DFT results

At the HSE06 level, magnesium tin nitride in R3m shows a calculated VBM–CBM gap of 0.73 eV. In the lab, MgSnN2 (alloy, Fm-3m) shows a band gap of 2.3 eV.

According to PBEsol, Au3Ag5Sn8 in Pm has an avg. NN distance at the Ag site (8 neighbors) of 2.838 Å.